1. ordered Al<sub>2</sub>S<sub>1.5</sub>Se<sub>1.5</sub> (P2/m): PET-OMat-S (machine-learned potential) (remark: doubtful: it includes the strain energy of another functional's geometry) ΔE<sub>f</sub> -0.87 eV/atom
2. HfTiSi2O8 (I-4m2): PBE computed minimum direct band gap 2.623 eV
3. anatase-type ZrO<sub>2</sub>, uniaxially strained by -1% along [001]: PBE cell volume per atom 14.6 Å^3/atom; vs observed: unstrained ZrO2 (P21/c): volume 11.73 Å³/atom (298 K, diffraction)
4. SrAl6ZrO12 (C2), -3% biaxial strain in the (100) plane: HSE06@PBE computed band-gap energy 5.71 eV
5. SnS<sub>2</sub> (I-42d): r²SCAN+rVV10 cell volume per atom 26.9 Å^3/atom
6. MgSnN<sub>2</sub> (R3m), lattice fixed to that of MgGeN<sub>2</sub>: HSE06 computed band-gap energy 1.33 eV; vs observed: unstrained MgSnN2 (alloy, Fm-3m): band gap 2.3 eV
7. Ga<sub>5</sub>AlP<sub>5</sub>As (Cm): PBE cell volume per atom 21.9 Å^3/atom
8. CoNiSi<sub>4</sub> (R-3m), uniaxially strained by +3% along [0001]: GFN1-xTB (tight binding) strain energy 4.728 meV/atom, uniaxial stress (tension positive) 3.048 GPa
9. Cr6Cu2CN (Fm-3m), +1.2% biaxial strain in the (111) plane: CHGNet 0.3.0 (machine-learned potential) strain energy 2.268 meV/atom, average in-plane normal stress (+ tensile, − compressive) 2.412 GPa
10. GaAlO<sub>3</sub> (R-3): r²SCAN+D3(BJ) computed minimum direct band gap 4.616 eV; vs observed: GaAlO3 (alloy, R-3c): band gap 6.45 eV (film, XPS energy-loss onset)
11. AgCl (P6<sub>3</sub>mc): LDA orientationally averaged effective hole mass (harmonic average) 0.670 m_e
12. TiNbO<sub>4</sub> (Pmn2<sub>1</sub>), ε<sub>biax</sub> = +2.4% in the (100) plane: PBEsol cell volume per atom 11.4 Å^3/atom